Simulation summary

When RuCu2Al (F-43m) is calculated with PBE (remark: without LO-TO splitting), the maximum zone-center phonon frequency (no LO-TO splitting) is 298 cm^-1.

We ran GLLB-SC on Zn3SSe2 (P3m1) (+1% uniaxial strain along [1-100]) and found that its conduction-band effective mass is 0.15 m_e.

When YGaAl2N4 (P-42m) (on the lattice of InGaAl2N4) is calculated with LDA, the reciprocal of the direction-averaged inverse hole effective mass is 1.796 m_e.

When TiNbAlC (P-3m1) is calculated with PBEsol, the D(E) averaged from about 0.4 eV below to about 0.4 eV above E_F is 0.360 states/eV per atom.

When fluorite-type CoSi2 (Fm-3m) (-2% biaxial strain in the (001) plane) is calculated with PBEsol, the D(E) averaged from about 0.2 eV below to about 0.2 eV above E_F is 0.338 states/eV per atom, the average Fermi velocity is 7.460 10⁵ m/s, the E(ε) − E(0) is 7.283 meV atom⁻¹ and the average in-plane stress (tensile positive) is -4.626 GPa.

When TaNbC2 (R-3m) (+3% uniaxial strain along [11-20]) is calculated with PBEsol, the D(E) averaged from about 0.2 eV below to about 0.2 eV above E_F is 0.348 states/eV per atom, the average Fermi velocity is 7.307 10⁵ m/s, the E(ε) − E(0) is 14.99 meV atom⁻¹ and the σ_uniaxial (tensile > 0) is 14.42 GPa.

When corundum-type V2O3 is calculated with PBE, the net magnetization is 0.45 μB/atom.

In experiments on TaB2 (P6/mmm), the formation enthalpy is -194.7 kJ/mol, or -0.6726 eV/atom (298 K, calorimetry). We ran r²SCAN on hexagonal TaB2 and found that its heat of formation is -0.66 eV atom⁻¹.

We ran PBE on vacancy-ordered double perovskite Cs2TiCl6 (at 4 GPa) and found that its computed minimum vertical band gap is 2.205 eV.

In experiments on Mg (P63/mmc), the density is 1750 kg/m³ (250 K) and a = 3.21, c = 5.21 Å (hcp, 298 K). We ran PBEsol on hcp Mg (P63/mmc) and found that its crystallographic density D_x is 1.793 g/cm³, its mean NN distance is 3.167 Å, its unit-cell parameter a is 3.172 Å, its lattice parameter c is 5.168 Å and its Mg-site bond length averaged over the 6 nearest neighbours is 3.167 Å.

When HgZrN2 (R-3m) is calculated with WC, the heat of formation is -0.76 eV atom⁻¹.

When NiPd (R-3m) is calculated with PW91, the D(E) averaged from about 0.2 eV below to about 0.2 eV above E_F is 1.484 states/eV per atom, the average Fermi velocity is 3.054 10⁵ m/s, the spin polarization near the Fermi level is -75.09 % and the largest local magnetic moment (spin contribution) is 0.823 μ_B.

When In2TeS (P2_1/m) is calculated with LDA (remark: doubtful: it includes the strain energy of another functional's geometry), the heat of formation is -0.37 eV atom⁻¹.

When glaserite-type K3NaSe2O8 (P-3m1) (+1.5% uniaxial strain along [1-100]) is calculated with LDA, the conduction-band effective mass is 0.54 m_e.

When ZrRuN2 (R-3m) (+1.2% shear strain between [0001] and [1-100]) is calculated with PET-OMat-S (machine-learned potential), the minimum optical phonon frequency ω_min at the Γ point (imaginary modes negative) is 63.57 cm^-1.

We ran LDA on TiGe (Fm-3m) (on the lattice of ZrGe) and found that its bulk modulus B is 60 GPa.

We ran r²SCAN on Hf8Al4CN3 (P-3m1) and found that its computed E_g is 0.00 eV.

When TiNbN2 (P4/mmm) is calculated with r²SCAN, the heat of formation is -1.56 eV atom⁻¹.

We ran Stillinger-Weber (force field) on CdZnSe2 (R3m) and found that its volume is 25.1 A^3/atom.

Measurements on CdS (zincblende, F-43m) at ambient pressure find a band gap of 2.4 eV (300 K, direct). We ran HSE06 on zinc-blende CdS (at 4 GPa) and found that its computed minimum vertical band gap is 2.331 eV.

Measurements on unstrained KNiF3 (Pm-3m) find a highest zone-centre phonon of 447.5 cm⁻¹ (infrared reflectivity fit). We ran PBE on perovskite KNiF3 (+1.5% biaxial strain in the (001) plane) (remark: not the ground state; without LO-TO splitting) and found that its maximum zone-center phonon frequency (no LO-TO splitting) is 393 cm^-1.

As measured, Ge (Fd-3m) has a volume of 22.63 Å³/atom (diffraction). We ran r²SCAN on Ge and found that its volume is 22.9 A^3/atom.

When Fe9Pt2Ge (Cmmm) (-1.5% uniaxial strain along [100], other dimensions held) is calculated with PBE, the net magnetization is 1.90 μB/atom.

We ran LAK on Mg3Zn3S5Se (P3m1) (-0.75% uniaxial strain along [11-20]) and found that its computed minimum vertical band gap is 2.783 eV.